Simulation summary

α-LiGaO$_2$ (R$\bar{3}$m)
functional: HSE06@PBE
calculated widest DOS gap near the Fermi level E$_F$: 5.791 eV
calculated energy gap between occupied and unoccupied states: 5.791 eV
observed: LiGaO2 (orthorhombic, Pna21): band gap 5.6 eV

AlP (Imm2), with -1% equibiaxial strain applied parallel to (110)
functional: HSE06
calculated widest DOS gap near the Fermi level E$_F$: 2.160 eV
calculated energy gap between occupied and unoccupied states: 2.160 eV
observed: unstrained AlP (F-43m): band gap 2.45 eV (300 K, indirect absorption edge)

ZB InP, Hg substituting for In, 1-in-16 replacement
functional: SCAN
calculated widest DOS gap near the Fermi level E$_F$: 0.811 eV
calculated energy gap between occupied and unoccupied states: 0.000 eV
observed: undoped InP (sphalerite, F-43m): band gap 1.3 eV

ordered Cd$_{0.5}$Zn$_{0.5}$Te (R3m), neutral Te interstitial, 28-atom simulation cell
functional: PBE+D3(BJ)
calculated widest DOS gap near the Fermi level E$_F$: 0.660 eV
calculated energy gap between occupied and unoccupied states: 0.660 eV

TiSSe, Cl substituting for Se in a sheet, 1-in-12 replacement
functional: GFN1-xTB (tight binding)
calculated widest DOS gap near the Fermi level E$_F$: 0.305 eV
calculated energy gap between occupied and unoccupied states: 0.000 eV

SnSi$_5$C$_6$ (Cm), B substituting for Si (site 3 of 5), 1-in-10 replacement
functional: AM05
calculated widest DOS gap near the Fermi level E$_F$: 1.559 eV
calculated energy gap between occupied and unoccupied states: 0.000 eV

ZrTiSn$_2$S$_8$ (C2/m), neutral Sn vacancy, 24-atom simulation cell
functional: HSE06
calculated widest DOS gap near the Fermi level E$_F$: 1.193 eV
calculated energy gap between occupied and unoccupied states: 1.193 eV

Y$_2$Sc$_5$InN$_8$ (C222), Ti substituting for Sc (site 2 of 4), with 10% titanium
functional: PBEsol
calculated widest DOS gap near the Fermi level E$_F$: 0.365 eV
calculated energy gap between occupied and unoccupied states: 0.000 eV

BP (R3m), Si substituting for P, 1-in-25 replacement
functional: LDA
calculated widest DOS gap near the Fermi level E$_F$: 0.446 eV
calculated energy gap between occupied and unoccupied states: 0.000 eV
observed: undoped BP (adamantine, F-43m): band gap 2.0 eV (300 K)

Si9C8N (R3m), far pair
functional: optB88-vdW
calculated widest DOS gap near the Fermi level E$_F$: 2.734 eV
calculated energy gap between occupied and unoccupied states: 0.000 eV

In$_3$Al$_3$P$_4$As$_2$ (Cm)
functional: PBE0@PBE
calculated widest DOS gap near the Fermi level E$_F$: 2.981 eV
calculated energy gap between occupied and unoccupied states: 2.981 eV

BiSbTe$_3$, Si substituting for Bi in a sheet, with 25% silicon
functional: PBEsol
remark: doubtful: the moment doesn't fit the electron count, so bands are partly filled on this k-mesh
calculated widest DOS gap near the Fermi level E$_F$: 0.391 eV
calculated energy gap between occupied and unoccupied states: 0.000 eV

ordered Si$_{0.5}$Ge$_{2.5}$N$_4$ (Pm), C substituting for N (site 5 of 8), 1-in-16 replacement
functional: PBE0@PBE
remark: doubtful
calculated widest DOS gap near the Fermi level E$_F$: 2.754 eV

wurtzite CuI, neutral I interstitial, 36-atom simulation cell
functional: PBE+D3(BJ)
calculated widest DOS gap near the Fermi level E$_F$: 1.828 eV
calculated energy gap between occupied and unoccupied states: 0.000 eV
observed: undoped CuI (F-43m): band gap 2.95 eV (298 K)

anatase-type ZrO2 (I41/amd), Hf substituting for Zr, 1 in 18
functional: HSE06
calculated widest DOS gap near the Fermi level E$_F$: 5.570 eV
calculated energy gap between occupied and unoccupied states: 5.570 eV
observed: undoped ZrO2 (phase not stated): band gap 5.8 eV (indirect)

In$_2$CS (R3m), Si substituting for In (4-fold site), 1-in-26 replacement
functional: PBE+D3(BJ)
calculated widest DOS gap near the Fermi level E$_F$: 0.310 eV
calculated energy gap between occupied and unoccupied states: 0.000 eV